DFT results

compound  space group  system  method  remark  result  expt.
NaLaPbSeTe2  Cmcm  -  WC  doubtful: it includes the strain energy of another functional's geometry  formation energy from the elements -1.0 eV atom⁻¹  -
Rb2LaAgI6  P-3m1  -  r²SCAN+D4  -  atomic volume 44 Å3/atom  -
Ti2CuNi3Al2  P-4m2  -  PBEsol  -  atomic volume 13 Å3/atom  -
GaAg3La  I4mm  -  PBEsol  without LO-TO splitting  highest optical phonon frequency at Γ 204 cm^-1  -
magnesium sulfide  P4_2/mnm  -  PBEsol  -  atomic volume 24 Å3/atom  MgS (Fm-3m): volume 17.61 Å³/atom (diffraction)
InSn3O  Pm-3m  -2% equibiaxial strain in (001)  LDA  -  lowest zone-centre optic mode frequency (negative when imaginary) -184.0 cm^-1  -
ordered Ta1.5Nb0.5Ru  Amm2  -  rev-vdW-DF2  doubtful: it includes the strain energy of another functional's geometry  formation energy from the elements -0.3 eV atom⁻¹  -
Ni2Lu3O6  I4/mmm  lattice fixed to that of La3Ni2O6  PBEsol  doubtful  net magnetization 0.0 μB per atom  -
IrRu2MnV2  I4/mmm  -  PET-OMat-S (machine-learned potential)  not the ground state; doubtful: the cell and its end members may not have kept one structure  mixing energy relative to V2MnRu3 and V2MnIr3 in the P4/mmm structure -17.13 meV atom⁻¹  -
PdIrO4  Cmmm  +0.75% equibiaxial strain in (001)  SevenNet-0 (machine-learned potential)  -  atomic volume 11 Å3/atom  -
Cu2Cd2Ca3As4  P-3m1  -2.25% equibiaxial strain in (11-20)  r2SCAN  -  unit cell dimension a 4.205 Å; c lattice constant 14.80 Å; density ρ 5.558 g/cm³; average nearest-neighbor distance ⟨d_NN⟩ 2.650 Å; min. Cd–1NN distance 2.631 Å; d_max from Cd to its first coordination shell 3.101 Å  -
AgAuHf  I4mm  -  PET-OMat-S (machine-learned potential)  -  incompressibility 135 GPa  -
ZnNi2Pd  P4/mmm  -  BLYP  -  DOS within ~0.2 eV of E_F 0.992 states/eV per atom; spin polarisation near the Fermi level -57.74 %; largest local spin magnetic moment μ_spin 0.538 μB  -
LuKSe2  P-3m1  +1% equibiaxial strain in (10-10)  HSE06  -  calculated E_gap 2.9 eV  -
Mo2HfSi2C5  P3m1  lattice fixed to that of TiMo2Si2C5  r²SCAN+SOC  -  DOS within ~0.2 eV of E_F 0.332 states/eV per atom  -
Ti5NbC6  P-3m1  -  AM05  -  calculated E_gap 0.0 eV  -
Ba2SrCaS4  P2/m  -  r2SCAN  -  atomic volume 29 Å3/atom  -
copper germanium sulfide  Imm2  uniaxial [010] strain of -0.75%  r2SCAN  -  atomic volume 18 Å3/atom  -
GaRuMg  Cmcm  -  HSEsol  -  lowest zone-centre optic mode frequency (negative when imaginary) 100.6 cm^-1  -
PbRhMnTi  F-43m  -  PET-OMat-S (machine-learned potential)  -  lowest zone-centre optic mode frequency (negative when imaginary) 171.7 cm^-1  -
LaInO3  P63/mmc  -  HSE06  -  calculated lowest direct bandgap 3.977 eV  -
V2Ba2Se2OF2  I4/mmm  -  HSE06  not the ground state  formation energy from the elements -2.7 eV atom⁻¹  -
KCuS  Cmcm  -  HSE06  -  calculated lowest direct bandgap 1.624 eV; m_h* (harmonic average over directions) 0.369 mₑ  -
SnMoS2Se2  P-6m2  -  rVV10  doubtful: it relaxed to a cell whose proportions differ from the given one's by over 8%  lowest zone-centre optic mode frequency (negative when imaginary) 10.72 cm^-1  -